Computed values

ScPO4 in P21/c, on the lattice of ScSbO4 | HSE06 | calculated bandgap energy: 3.85 eV [observed: unstrained ScPO4 (I41/amd): optical gap = 7.5 eV (powder, exciton peak in VUV luminescence excitation spectrum)]
Ba2SeH2 in P-3m1, under 4 GPa pressure | DD-r2SCANH | calculated bandgap energy: 3.62 eV
Au2PdSn in I-4m2 | HSE06 (remark: doubtful: it includes the strain energy of another functional's geometry) | E_form: -0.26 eV per atom
ordered K0.5Li2.5Bi in P3m1 | PBEsol+D3(BJ) | V/N: 23.4 Å³/atom
PdAuZn in Cm, (001) plane strained biaxially by -2.25%, remaining dimensions unchanged | GGA-PBEsol (remark: without LO-TO splitting) | highest phonon wavenumber at q = 0 (without LO–TO splitting): 220 cm-1
Cs2AgCl7 in I4/mmm | r²SCAN (remark: doubtful) | mh* (harmonic average over directions): 1.109 m₀
CdZn3SeTe3 in Amm2 | Stillinger-Weber (force field) | lowest zone-center optical phonon frequency (negative if imaginary): 61.34 cm-1
CsCl-type AlRu | LDA | V/N: 12.9 Å³/atom [observed: volume = 13.39 Å³/atom (diffraction)]
In2SnTe3S2 in P1 | GGA-PBEsol (remark: doubtful) | electron effective mass: 0.18 m₀
LiAg2NbSe4 in P-42m | PET-OMat-S (machine-learned potential) | V/N: 30.5 Å³/atom
ordered HgSe0.4Te0.6 in R3m | LDA | Hill shear modulus: 14.24 GPa | Young's modulus E in the Hill approximation: 38.99 GPa | elastic tensor component C11: 73.49 GPa | elastic tensor component C12: 39.79 GPa | elastic tensor component C13: 34.98 GPa | elastic tensor component C33: 78.44 GPa
Au5Sn in R32, +1.5% uniaxial strain along [0001] | r²SCAN | V/N: 18.5 Å³/atom [observed: unstrained Au5Sn (R32): volume = 17.88 Å³/atom (diffraction)]
Cd8S6SeTe in R3m, uniaxial [0001] strain of -2% | PET-OMAD-S (machine-learned potential) | V/N: 26.0 Å³/atom
InB4P5 in R3m | r2SCAN+SOC | average DOS within approximately ±0.2 eV of the Fermi level: 0.167 states/eV per atom
Mo4S5Se3 in P3m1 | r2SCAN+D3(BJ) | lowest zone-center optical phonon frequency (negative if imaginary): 19.89 cm-1
TiNbO4 in I-4m2, uniaxial [001] strain of -1% | GGA-PBEsol | average DOS within approximately ±0.2 eV of the Fermi level: 0.610 states/eV per atom | DOS spin polarization near EF: 46.77 % | maximum atom-resolved spin moment: 0.318 Bohr magnetons | strain-induced change in total energy: 0.342 meV/atom | uniaxial stress (+ tensile, − compressive): -0.753 GPa
aluminum arsenate in F-43m | HSE06 | E_form: -2.06 eV per atom [observed: AlAsO4 (P3121): formation enthalpy = -1431.1 kJ/mol (298.15 K)]
Mo3Cu in Cmmm | RPA@r2SCAN | E_form: 0.16 eV per atom
LaTi2SnC in P4/mmm | GGA-PBEsol | average DOS within approximately ±0.2 eV of the Fermi level: 0.990 states/eV per atom | DOS spin polarization near EF: 1.27 % | Hill shear modulus: 49.02 GPa | Young's modulus E in the Hill approximation: 127.5 GPa | elastic tensor component C11: 206.0 GPa | elastic tensor component C12: 112.2 GPa
La2NiPdMn2Ge4 in C222 | HISS | total magnetic moment per atom: 0.89 μB per atom
Au2ZnSiTe4 in I-4 | HSE06 (remark: without LO-TO splitting) | highest phonon wavenumber at q = 0 (without LO–TO splitting): 341 cm-1
TaWCSe2 in P3m1 | r2SCAN+rVV10 | E_form: -0.56 eV per atom
BeAg2SiS4 in I-4 | r²SCAN | calculated bandgap energy: 2.70 eV
CsRbLiRhBr6 in P3m1, +3% biaxial strain in the (11-20) plane, other dimensions held | GGA-PBEsol | lowest zone-center optical phonon frequency (negative if imaginary): 28.42 cm-1 | direction-averaged optical dielectric constant: 3.570 | directionally averaged long-wavelength refractive index: 1.889